[revPBE+D3(BJ)] GaS (space group R-3m), ultrathin sheet, 1 layer: valence band maximum below the vacuum level = 6.2 eV; vs experiment: GaS (P63/mmc): ionisation energy 6.5 eV (ultraviolet photoemission in ultrahigh vacuum)
[PBE] Al3PAs2 (space group Cc), (010) surface, 11.9 Å film: valence band maximum below the vacuum level = 5.5 eV